{"formula": "Cd6HgSe3Te4", "sg": "R3m, No. 160", "xc": "PBEsol", "average volume per atom [A^3/atom]": 32}
{"formula": "magnesium silver antimonide", "sg": "F-43m, No. 216", "xc": "PET-OMAD-S (machine-learned potential)", "GH [GPa]": 15.12, "Young's modulus (Voigt–Reuss–Hill average) [GPa]": 41.95, "elastic modulus C11 [GPa]": 69.08, "elastic modulus C12 [GPa]": 58.22, "elastic modulus C44 [GPa]": 29.11, "Poisson's ratio νH in the Hill approximation": 0.387, "experiment": "MgAgSb (I-4c2): Young's modulus 55 GPa (polycrystal, nanostructure, indentation)"}